{"compound": "CdHgTe2", "space_group": "P3m1", "system": "Li substituting for Hg (site 2 of 2), 1 in 8", "method": "r²SCAN", "computed largest gap near EF [eV]": 0.515, "computed energy separation between the highest filled and lowest empty states [eV]": 0.000}
{"compound": "CaB₁₂Sn", "space_group": "Fm3̄m", "system": "neutral V(Ca), 56-atom cell", "method": "HSE", "computed largest gap near EF [eV]": 0.545, "computed energy separation between the highest filled and lowest empty states [eV]": 0.000}
{"compound": "WMo₃Se₃Te₅", "space_group": "P1", "system": "neutral V(Te) (site 5 of 5), 24-atom cell", "method": "HSE", "computed largest gap near EF [eV]": 0.517, "computed energy separation between the highest filled and lowest empty states [eV]": 0.517}
{"compound": "SrCaNI", "space_group": "P-6m2", "method": "TASK", "computed largest gap near EF [eV]": 3.290, "computed energy separation between the highest filled and lowest empty states [eV]": 3.290}
{"compound": "Pb₃Ga₃Ge₂SbO₁₄", "space_group": "P321", "system": "neutral V(Ga), 46-atom cell", "method": "HSE", "computed largest gap near EF [eV]": 2.077, "computed energy separation between the highest filled and lowest empty states [eV]": 1.092, "net spin magnetic moment per cell [μ_B]": 1, "largest atomic spin magnetic moment [μ_B]": 0.233}
{"compound": "Sn₂TiO₄", "space_group": "P4₂/mbc", "method": "v2-sregTM", "computed largest gap near EF [eV]": 1.092, "computed energy separation between the highest filled and lowest empty states [eV]": 1.092, "measured": "optical gap 1.5 eV (roughly, the onset of the photovoltage, at an unstated temperature, by surface photovoltage spectroscopy, on a powder)"}
{"compound": "thortveitite-type scandium disilicate", "method": "r2SCAN-L", "computed largest gap near EF [eV]": 4.475, "computed energy separation between the highest filled and lowest empty states [eV]": 4.475}
{"compound": "β-InSe", "space_group": "P63/mmc", "system": "Sn substituting for Se, 1 in 16", "method": "HSE06+D3(BJ)", "remark": "doubtful", "computed largest gap near EF [eV]": 0.366, "measured": "InSe (P63/mmc): band gap 1.34 eV (as the energy of the lowest free exciton, at 17 K, by optical absorption, on a single crystal)"}
{"compound": "Ba₇Tl₁₂Zn₂S₁₄", "space_group": "P1", "system": "close pair", "method": "HSE", "computed largest gap near EF [eV]": 2.195, "computed energy separation between the highest filled and lowest empty states [eV]": 2.195}
{"compound": "strontium metavanadate", "space_group": "C2/m", "system": "Ag(Sr), 1 in 6", "method": "DD-PBE0", "remark": "doubtful", "computed largest gap near EF [eV]": 2.266}
{"compound": "wurtzite AlN", "space_group": "P63mc", "system": "Mn substituting for Al, 1 in 36", "method": "HSE12s", "computed largest gap near EF [eV]": 2.675, "computed energy separation between the highest filled and lowest empty states [eV]": 2.118, "net spin magnetic moment per cell [μ_B]": 4, "largest atomic spin magnetic moment [μ_B]": 3.513, "measured": "undoped AlN (adamantine, P63mc): band gap 6.2 eV (300 K)"}
{"compound": "åkermanite (dicalcium magnesium disilicate)", "method": "OFR2", "computed largest gap near EF [eV]": 4.584, "computed energy separation between the highest filled and lowest empty states [eV]": 4.584, "measured": "optical gap 7.0 eV (roughly, between 10 K and room temperature, from the excitation spectra of Eu²⁺)"}